Computed values

revPBE gives Li8TiO6 [R-3] a calculated band gap of 3.49 eV.
revPBE+D3(BJ) predicts that RbZn4As3 [P4/mmm] has a calculated band gap of 0.00 eV. In the lab, it shows a band gap of 0.58 eV (polycrystal, Arrhenius fit of intrinsic resistivity above 595 K).
r2SCAN+D3(BJ) predicts that In2GaSbAs2 [P3m1] has a calculated band gap of 0.00 eV.
PBEsol+U gives CdMgO₄Zn₂ [Ima2, orthorhombic] a calculated band gap of 1.01 eV.
GW (G0W0 from PBEsol) predicts that lithium niobite (LiNbO₂) has a calculated band gap of 2.42 eV.
optB88-vdW gives As₂Cl₂TaW [P-6m2, hexagonal] (pressure: 4 GPa) a calculated band gap of 0.00 eV.
HSE06@PBE predicts that STeW [Pm, monoclinic] has a calculated band gap of 1.03 eV.
rVV10 predicts that MoP₂ [C2/m, monoclinic] has a calculated band gap of 0.00 eV. Experimentally, MoP2 (orthorhombic Cmc21) has a band gap of 0 eV (metallic, no gap).
LDA gives zinc-blende BiGa (pressure: 4 GPa) a calculated band gap of 0.00 eV.
AM05 gives monoclinic Cu2GeS3 [Cc] (+1% biaxial strain in the (001) plane) a calculated band gap of 0.24 eV. Experimentally, unstrained Cu2GeS3 (Cc) has a band gap of 1.59 eV (exciton photoluminescence).
GW (G0W0 from PBE) predicts that H₄Pt [I4₁md, tetragonal] (+2% equibiaxial strain in (001), other strain components zero) has a calculated band gap of 3.70 eV.
r2SCAN gives PdPtSi₂ [Pmc2₁, orthorhombic] ((010) in-plane biaxial strain of +3.6%) a calculated band gap of 0.00 eV.
HSE06 predicts that AgGaSeTe [Cm, monoclinic] (in the InGaSeTe lattice) has a calculated band gap of 0.00 eV.
RPBE predicts that MgZnO2 [Pmm2] has a calculated band gap of 2.22 eV. In experiments on Mg0.5Zn0.5O (alloy), the band gap is 4.5 eV (film).
vdW-DF-cx gives CdO₂Sn [P4mm, tetragonal] (remark: doubtful: it relaxed to a cell whose proportions differ from the given one's by over 8%) a calculated band gap of 0.62 eV.
r2SCAN gives Cd2SnSe2Te [P3m1] (at 1.5 GPa) a calculated band gap of 0.00 eV.